[MS2] potassium chromate in Pnma, orthorhombic (remark: without LO-TO splitting): highest zone-center phonon = 969 cm⁻¹
[PBE+U] orthorhombic tungsten ditelluride (remark: without LO-TO splitting): highest zone-center phonon = 165 cm⁻¹
[PBE0] MAX-phase V₂GeC (remark: without LO-TO splitting): highest zone-center phonon = 684 cm⁻¹
[HSE] spinel ZnGa2O4 in Fd-3m (remark: without LO-TO splitting): highest zone-center phonon = 716 cm⁻¹; vs lab value: highest zone-centre phonon 706 cm⁻¹ (powder, Raman)